Computed values

formula, space group, method, volume [Å³/atom], experiment
CuAlGeTe4, I-4, HSE06, 29.7, -
intermetallic La4Co2Sn5, No. 12, r2SCAN, 26.8, -
Y4NiS3, Pm-3m, r2SCAN, 21.4, -
cinnabar (mercury sulfide), -, HSE06+D3, 23.0, volume 23.55 Å³/atom (diffraction)
barium niobium oxide Ba4Nb2O9, No. 165, r2SCAN, 17.3, -
rhodium iridium telluride Rh2IrTe6, No. 12, optB86b-vdW, 24.0, -
intermetallic Sc2OsPb, No. 225, r2SCAN, 19.5, -
UCoSn, P-62m, r2SCAN, 19.6, -